{"formula": "LiAg2H6", "sg": "P321", "xc": "revPBE", "calculated electronic band gap [eV]": 0.0}
{"formula": "trigonal ordered Mg0.5Zn2.5SnTe4", "sg": "No. 156", "xc": "HSE06@PBE", "calculated electronic band gap [eV]": 1.1}
{"formula": "rhombohedral ZrNb5N6", "sg": "No. 155", "case": "(10-10) biaxial strain, ε_∥ = +4.5%, ε_⊥ = 0", "xc": "DFT-r2SCAN", "calculated electronic band gap [eV]": 0.0}
{"formula": "orthorhombic MgPbZnS3", "sg": "No. 44", "case": "4 GPa", "xc": "DFT-PBE", "calculated electronic band gap [eV]": 0.5}
{"formula": "trigonal ordered In0.75Ga0.25Se0.75S0.25", "sg": "No. 156", "xc": "PBE0@PBE", "calculated electronic band gap [eV]": 1.7}
{"formula": "WMoS4", "sg": "P-6m2", "case": "+0.5% biaxial strain in the (0001) plane", "xc": "PBE0@PBE", "calculated electronic band gap [eV]": 1.9, "experimental value": "unstrained WMoS4 (alloy, P63/mmc): band gap 1.4 eV (photoluminescence at ambient conditions)"}
{"formula": "trigonal ordered SnS1.5Se0.5", "sg": "No. 156", "xc": "GW (G₀W₀@PBE)", "calculated electronic band gap [eV]": 1.2}
{"formula": "β-MoTe2", "case": "biaxial ε_∥ = +1.5%, (001) plane", "xc": "DFT (LDA)", "calculated electronic band gap [eV]": 0.0, "experimental value": "MoTe2 (P21/m): band gap 0.01 eV (film, 1 layer, Arrhenius fit of resistance near charge neutrality)"}